First-principles data

orthorhombic K2Li2SnTe4 (space group C222); DFT-PBEsol; cell volume per atom: 33.5 Å³ per atom
orthorhombic ZrTa2C2 (space group Immm); DFT-r2SCAN; cell volume per atom: 13.9 Å³ per atom
tetragonal CaSn2Sb (space group P4/mmm), -4.5% biaxial strain in the (001) plane; MS-B86bl; cell volume per atom: 26.2 Å³ per atom
triclinic RuPb4P4 (space group P1); DFT-r2SCAN; cell volume per atom: 24.5 Å³ per atom
tetragonal TiAuIn2 (space group P4/mmm), -1.2% uniaxial strain along [001]; DFT-HSE06; cell volume per atom: 19.0 Å³ per atom
Cs4TlCl5 (space group I4), +2.4% uniaxial strain along [100]; DFT-PBEsol; cell volume per atom: 39.6 Å³ per atom
tetragonal RbIn4 (space group I4/mmm); DFT-r2SCAN; cell volume per atom: 31.0 Å³ per atom
trigonal CdSe (space group P3121); Stillinger-Weber (force field) (remark: doubtful); cell volume per atom: 26.7 Å³ per atom; vs lab value: CdSe (P63mc): volume 28.05 Å³/atom (diffraction)
trigonal Al3BP3Sb (space group P3m1); TM; cell volume per atom: 19.7 Å³ per atom
rock-salt InP (space group Fm-3m), -0.75% uniaxial strain along [111]; DFT-HSE06; cell volume per atom: 20.5 Å³ per atom; vs lab value: unstrained InP (F-43m): volume 25.41 Å³/atom (diffraction)
trigonal SrCa2S3 (space group P-3m1); DFT-r2SCAN; cell volume per atom: 24.6 Å³ per atom
Nb5Ta (space group C2/m); r²SCAN+SOC; cell volume per atom: 18.0 Å³ per atom
CV2 (space group P-3m1), -1.2% uniaxial strain along [11-20]; DFT-HSE06; cell volume per atom: 10.4 Å³ per atom; vs lab value: unstrained CV2 (Pbcn): volume 10.99 Å³/atom (diffraction)
rhombohedral CdTlPSe (space group R3m); DFT-r2SCAN; cell volume per atom: 28.3 Å³ per atom
hexagonal Ti5In (space group P-62m), +0.5% biaxial strain in the (0001) plane; DFT-HSE06; cell volume per atom: 17.8 Å³ per atom
ZrPd5 (space group Cmmm); DFT-PBEsol; cell volume per atom: 15.3 Å³ per atom